Computed values

Formula & Symmetry & System & Theory & Remark & Cell volume per atom [Å³/atom] & measured \\
\hline
Ir₃Ru₃W₂ & P6̄m2 & - & DFT-LDA & - & 13.9 & - \\
Zn₂SeS & P4̄m2 & SL with (m, n) = (2, 2) & r2SCAN+D3(BJ) & - & 20.8 & - \\
Mg3RhGa2 & Immm & - & HSEsol & doubtful: it relaxed to a cell whose proportions differ from the given one's by over 8% & 17.6 & - \\
Zn₄Te₃Se & Cm & - & Stillinger-Weber (force field) & - & 35.1 & - \\
Nb₂W₃Ta₂ & R3̄m & - & PET-MAD-S 1.6 (machine-learned potential) & - & 17.1 & - \\
In₃AlSe₈ & Cm & - & rVV10 & - & 26.2 & - \\
CdCaSe₂ & R3̄m & - & DFT (PBEsol) & - & 23.9 & - \\
Rb3InP2 & Ibam & - & MACE-MPA-0 (machine-learned potential) & - & 35.4 & - \\
HgBe2S2Se & R3m & - & DFT (r2SCAN) & - & 18.6 & - \\
Ag₃CuNi & Cm & P = 4 GPa & MACE-MPA-0 (machine-learned potential) & - & 14.9 & - \\
MoWO₆ & R3m & P = 6 GPa & DFT (r2SCAN) & - & 13.6 & - \\
Ni₅Pt & P6̄m2 & biaxially strained by +1.5% in the (0001) plane & DFT (PBEsol) & - & 11.7 & - \\
Cu2HgIn2Se3S2 & Cm & - & DFT (PBEsol) & - & 23.5 & - \\
NiPdGe & P4/nmm & uniaxial [001] strain of +1% & DFT (PBEsol) & - & 13.3 & - \\
TaRuIrCu & Pmmm & - & PET-OMat-S (machine-learned potential) & - & 14.5 & - \\
GeSi₃ & R3m & biaxially strained by -1.6% in the (0001) plane & DFT (r2SCAN) & - & 20.2 & - \\
Mg3ZnO4 & I-42m & - & DFT (r2SCAN) & - & 11.8 & - \\
BiCuS₂ & R3̄m & - & DFT (r2SCAN) & - & 27.2 & BiCuS2 (Pnma): volume = 21.85 Å³/atom (diffraction) \\
CuFrS & Cmcm & - & DFT (PBEsol) & - & 33.7 & - \\
Ca2AgInTe4 & I-42m & - & r2SCAN+D4 & - & 38.7 & - \\
Ba₂GeS₄ & Ama2 & - & DFT (PBEsol) & - & 28.0 & Ba2GeS4 (Pnma): volume = 26.92 Å³/atom (diffraction) \\
hexagonal barium dibromide & P6̄2m & uniaxial [11̄00] strain of +3% & TM & - & 33.6 & unstrained BaBr2 (Pnma): volume = 33.90 Å³/atom (diffraction) \\
magnesium boronitride (Mg₃BN₃) & P6₃/m & P = 9 GPa & DFT (r2SCAN) & - & 9.5 & Mg3BN3 (P63/mmc) at ambient pressure: volume = 12.46 Å³/atom (diffraction) \\
TlSrNaCl₆ & P312 & - & DFT (PBEsol) & - & 28.8 & - \\